DFT results

PBEsol predicts that Na2CuSbS4 (Amm2) ((001) biaxial strain, ε = -3%) has an average volume per atom of 24 A^3/atom.
rigid-ion Morse (force field) gives BaZrTi2O7 (C2) an average volume per atom of 15 A^3/atom.
GFN1-xTB (tight binding) gives In2Al2NAs3 (Pmm2) (remark: doubtful: it relaxed to a cell whose proportions differ from the given one's by over 8%) an average volume per atom of 20 A^3/atom.
SevenNet-l3i5 (machine-learned potential) predicts that MgCdCo2Ni2In2 (P-4m2) has an average volume per atom of 15 A^3/atom.
In the lab, WCl6 (R-3) at ambient pressure shows a volume of 25.50 Å³/atom (diffraction). rev-vdW-DF2 gives WCl6 (R-3) (at 3 GPa) an average volume per atom of 22 A^3/atom.
HSEsol predicts that WSi8 (I4/mmm) has an average volume per atom of 14 A^3/atom.
LDA gives tellurium disulfide (P4_12_12) an average volume per atom of 24 A^3/atom.
rev-vdW-DF2 gives TiMo2TaTe8 (P-6m2) an average volume per atom of 26 A^3/atom.
PBEsol gives CoPd3Ni3 (R3m) an average volume per atom of 12 A^3/atom.
PBEsol gives InGaTeS5 (P1) an average volume per atom of 26 A^3/atom.
PET-MAD-S 1.6 (machine-learned potential) predicts that Cd3In2Al (Cmmm) ((001) biaxial strain, ε = -1.2%) has an average volume per atom of 23 A^3/atom.
In experiments on unstrained AlN (P63mc), the volume is 10.43 Å³/atom (diffraction). PET-MAD-S 1.6 (machine-learned potential) gives B1 aluminum nitride (-2% uniaxial deformation along [110]) an average volume per atom of 8 A^3/atom.